Computed values

We ran r²SCAN on Rb2AgNbS4 [Fddd] and found that its average volume per atom is 30.1 Å³ per atom. In the lab, it shows a volume of 29.60 Å³/atom (diffraction).
We ran r²SCAN on ReHf<sub>2</sub>N<sub>2</sub> [I4/mmm] and found that its average volume per atom is 12.4 Å³ per atom.
We ran r²SCAN on Ir2In5 [P63/mmc] and found that its average volume per atom is 20.1 Å³ per atom.
We ran r²SCAN on Ni<sub>3</sub>Fe<sub>5</sub> [P4/mmm] and found that its average volume per atom is 11.4 Å³ per atom.
We ran r2SCAN+rVV10 on ZrAsTe [Immm] and found that its average volume per atom is 23.8 Å³ per atom.
We ran r²SCAN on HgSb2O6 [P-31m] and found that its average volume per atom is 13.3 Å³ per atom.
We ran r2SCAN+rVV10 on LaAsO3 [P21/c] and found that its average volume per atom is 15.2 Å³ per atom.
When CaTa2O6 [Pm-3] is calculated with HSE, the average volume per atom is 13.1 Å³ per atom. Measurements on CaTa2O6 (Pnma) find a volume of 12.41 Å³/atom (diffraction).
When Ni<sub>7</sub>Fe<sub>5</sub> [C2/m] is calculated with r²SCAN, the average volume per atom is 11.1 Å³ per atom.
When CdAg<sub>2</sub>GeTe<sub>2</sub>Se<sub>2</sub> [C2] is calculated with HSE06+D3, the average volume per atom is 27.8 Å³ per atom.
When CaLaFeWO6 [P1] is calculated with r2SCAN+U+rVV10, the average volume per atom is 12.4 Å³ per atom.
We ran r²SCAN on YPr<sub>7</sub>Cs<sub>24</sub>Sb<sub>16</sub>O<sub>48</sub> [P-3m1] and found that its average volume per atom is 23.2 Å³ per atom.
When NbAlO<sub>3</sub> [R-3] is calculated with r2SCAN+rVV10, the average volume per atom is 10.1 Å³ per atom.
We ran HSE on In<sub>20</sub>La<sub>12</sub>O<sub>47</sub>Te [P1] and found that its average volume per atom is 15.2 Å³ per atom.
We ran HSE on AlNaTe<sub>2</sub> [I4/mcm] and found that its average volume per atom is 29.2 Å³ per atom.
We ran r²SCAN on rock-salt BiSc [Fm-3m] and found that its average volume per atom is 27.1 Å³ per atom.
When Mg<sub>32</sub>Si<sub>15</sub>Sb [Im-3m] is calculated with r2SCANh, the average volume per atom is 21.4 Å³ per atom.
When IrZn<sub>4</sub>Cd<sub>11</sub>Te<sub>16</sub> [I-42m] is calculated with r2SCAN+rVV10, the average volume per atom is 32.4 Å³ per atom.
We ran r2SCAN0 on Al<sub>16</sub>HgBa<sub>7</sub>O<sub>32</sub> [P1] and found that its average volume per atom is 14.6 Å³ per atom.
We ran r2SCAN+rVV10 on Ti<sub>3</sub>MgN<sub>4</sub> [Pm-3m] and found that its average volume per atom is 9.4 Å³ per atom.
We ran r²SCAN on Ga<sub>5</sub>Y<sub>9</sub>S<sub>21</sub> [P6<sub>3</sub>] and found that its average volume per atom is 21.2 Å³ per atom.
We ran r²SCAN on PrKSiSe<sub>4</sub> [P2<sub>1</sub>] and found that its average volume per atom is 29.5 Å³ per atom.
We ran r²SCAN on Mn<sub>2</sub>Nd [Ama2] and found that its average volume per atom is 21.4 Å³ per atom.
When tetragonal SiS2 [I-42d] is calculated with r2SCAN+rVV10, the average volume per atom is 21.7 Å³ per atom. In experiments on it, the volume is 21.34 Å³/atom (diffraction).